DFT results

Within r²SCAN, Ra3Al2Sn2 (space group Immm) is found to have a bulk resistivity at room temperature of 90.5 μΩ·cm.
Within GGA-PBEsol, SnY (space group Cmcm) is found to have a phonon-limited resistivity along the most conductive direction at room temperature of 14.53 μΩ·cm, a maximum-to-minimum directional resistivity ratio of 4.92, a phonon-limited electrical resistivity at 77 K from the Ziman formula of 5.05 μΩ·cm, a phonon-limited temperature coefficient of resistivity α (300 K) of 0.35 % per K, an electron mean free time in the Drude model at room temperature of 13.7 fs and a plasma frequency (PBEsol) of 3.58 eV.
Cs2Ba(TeO3)2 (space group R-3m) was studied in r2SCAN+rVV10, where its enthalpy of formation equals -1.85 eV/atom.
BrILu$_2$O$_2$ (space group R$\bar{3}$m) was studied in HSE, where its computed E$_g$^dir equals 3.09 eV.
C15 CaAl2 (space group Fd-3m) was studied in GGA-PBEsol, where its enthalpy of formation equals -0.34 eV/atom. In the lab, it shows a formation enthalpy of -100 kJ/mol, or -0.346 eV/atom.
NaNbO3 (space group R-3c) was studied in r2SCAN+rVV10, where its volume equals 11.7 Å³/atom. Measurements on NaNbO3 (Pbcm) find a volume of 11.89 Å³/atom (diffraction).
Br$_2$CaHgO (space group P2$_1$/c) was studied in r²SCAN, where its volume equals 24.8 Å³/atom.
Within HSE06, of the electrons alone, at long wavelengths, Ca2(CN2)F2 (space group P-3m1) is found to have a linear birefringence of 0.190 and a refr. index of 1.593.
Li9Cu5Si5 (space group I-4) was studied in GGA-PBEsol, where its computed E$_{gap}$ equals 0.00 eV.
Cu2CeP2 (space group P-3m1) (temperature: 600) was studied in scattering in proportion to the density of states in r2SCAN with spin-orbit coupling, where its thermopower of the undoped material at 600 K with DOS-proportional scattering equals 262 μV/K.
BiCuYb (space group P6$_3$mc) was studied in r²SCAN, where its mass density equals 10.67 g/cm^3, its energy relative to competing phases equals 58 meV atom⁻¹, its cohesive energy E$_c$ equals 3.29 eV/atom and its N(E$_F$) equals 0.18 per eV per atom.
SrRe2O8 (space group P-3) was studied in r²SCAN, where its enthalpy of formation equals -2.18 eV/atom.
I$_4$Sn$_2$Te$_3$ (space group P$\bar{3}$m1) was studied in rev-vdW-DF2, where its computed E$_{gap}$ equals 0.74 eV.
Ba$_3$CCl$_4$N$_2$ (space group R$\bar{3}$m) was studied in r2SCAN+rVV10, where its mass density equals 3.60 g/cm^3, its energy relative to competing phases equals 106 meV atom⁻¹ and its cohesive energy E$_c$ equals 5.04 eV/atom.
Within HSE, GeLi$_8$O$_6$ (space group Cm) is found to have a computed E$_g$^dir of 5.43 eV, a mass density of 2.63 g/cm^3 and an energy relative to competing phases of 40 meV atom⁻¹.
RbK2TbCl6 (space group R3) was studied in r²SCAN, where its enthalpy of formation equals -2.44 eV/atom.
Within r2SCAN+rVV10, Cs$_2$HgK$_4$S$_3$ (space group R3m) is found to have a mass density of 3.14 g/cm^3, an energy relative to competing phases of 91 meV atom⁻¹ and a cohesive energy E$_c$ of 2.60 eV/atom.
BaO (space group P63/mmc) was studied in HSE, where its computed E$_{gap}$ equals 3.49 eV. Experimentally, BaO (rocksalt, Fm-3m) has a band gap of 4.0 eV.
I$_4$NbO$_2$Ta (space group Cm) was studied in r2SCAN+rVV10, where its volume equals 26.9 Å³/atom.
Ca$_2$P$_2$Se$_6$ (space group P2$_1$/c) (gap: HSE06, wavelength: 589, thickness: 500) was studied in r2SCAN with spin-orbit coupling, by independent particles and with the shift to HSE06's gap, where its spread in the absorption edge across light polarizations with SOC equals 0.06 eV, its linear absorption coefficient at a wavelength of 589 nm including spin-orbit effects equals 0.00 per μm, its maximum theoretical photovoltaic efficiency of a 500 nm thick absorber layer including spin-orbit coupling equals 2.4 %, its high-frequency dielectric constant in the independent-particle approximation with spin-orbit coupling equals 6.27 and its Abbe number including spin–orbit coupling equals 11.6.
InNTi$_2$ (space group R$\bar{3}$m) was studied in r²SCAN, where its volume equals 14.4 Å³/atom.
NpCl4 (space group I41/amd) was studied in r2SCAN+rVV10, where its enthalpy of formation equals -2.18 eV/atom. In experiments on it, the formation enthalpy is -987.5 kJ/mol (298 K, solution calorimetry in HCl).
Within r²SCAN, LiN$_2$Tc (space group I$\bar{4}$2d) is found to have a maximum atomic magnetic moment μ$_{max}$ of 0.24 μ_B, a saturation magnetisation μ_0M_s of 0.00 T, an absolute value of the spin polarization at E$_F$ of 0.0 % and an energy by which FM order is favored over the best competing order of -5 meV per magnetic atom.
PbO2 (space group Fm-3m) was studied in r²SCAN, where its enthalpy of formation equals -0.84 eV/atom. In experiments on PbO2 (tetragonal, P42/mnm), the formation enthalpy is -277 kJ/mol.